- copper indium gallium oxide (Cu2InGaO4) in C2/m, #12, P = 5 GPa: PBEsol (remark: doubtful) harmonic average of the effective mass of holes over crystal directions 2.676 m_0
- rubidium sodium bismuth fluoride (RbNaBi2F8) in P2/m, #10: PBEsol (remark: doubtful) electron effective mass 1.41 m_0
- Pt5SbPb in P4/mmm: PET-MAD-S 1.6 (machine-learned potential) K0 151 GPa
- L12 Fe3Pt in Pm-3m, +2% uniaxial strain along [001], other dimensions held: TPSS DOS within ~0.2 eV of EF 1.050 states/eV per atom, spin polarisation of the electronic states near the Fermi level -58.54 %, largest atomic spin magnetic moment 2.695 Bohr magnetons; vs experiment: unstrained Fe3Pt (Pm-3m): ordered moment 2.7 μB (for Fe)
- HInO2 in Pmn21, #31, -1.2% isotropic strain within the (001) plane: PBE0@PBE calculated direct gap Eg,dir 4.096 eV; vs experiment: HInO2 (Pmn21): optical gap 3.7 eV (at an unstated temperature, by diffuse reflectance, on a powder)
- B2SbAs in P-4m2, #115: r2SCAN Hill shear modulus 108.3 GPa, Young's modulus E in the Hill approximation 249.5 GPa, elastic tensor component C11 274.0 GPa, elastic tensor component C12 18.96 GPa, elastic tensor component C13 62.33 GPa
- ZrMo3N4 in P-3m1, P3m1 order with 12% unlike pairs: AM05 (remark: doubtful: it includes the strain energy of another functional's geometry) energy relative to the P-3m1 ordering 0.032 meV/atom
- barium iron hafnium oxide (BaFe2HfO6) in R-3c, #167: PBE+U E_form -2.70 eV per atom
- PtNiS2 in Pmmm, +3% biaxial strain in the (001) plane: SevenNet-l3i5 (machine-learned potential) ΔE vs. the undeformed cell 12.05 meV/atom, ⟨σ∥⟩ (tension positive) 3.694 GPa
- WMo3S6Se2 in Pm, #6: r2SCAN+D3(BJ) calculated direct gap Eg,dir 1.551 eV
- copper silver selenide in Cmcm, #63: r2SCAN E_form -0.11 eV per atom
- vacancy-ordered double perovskite cesium tin(IV) iodide: PET-OMat-S (machine-learned potential) atomic volume 48.7 Å³ per atom; vs experiment: volume 43.67 Å³/atom (293 K, diffraction)
- Ga4Al3P7 in R3m: PET-MAD-S 1.6 (machine-learned potential) (remark: without LO-TO splitting) highest-frequency Γ mode without LO–TO splitting 473 cm-1
- lead hafnium titanium oxide (Pb2HfTiO6) in Pmm2, #25: PBE (remark: doubtful) electron effective mass 1.16 m_0
- SnSi5C6 in P3m1, #156: PBEsol electron effective mass 0.41 m_0
- Be3Zn3SSe5 in P3m1, #156: PBE (remark: doubtful: it includes the strain energy of another functional's geometry) E_form -0.72 eV per atom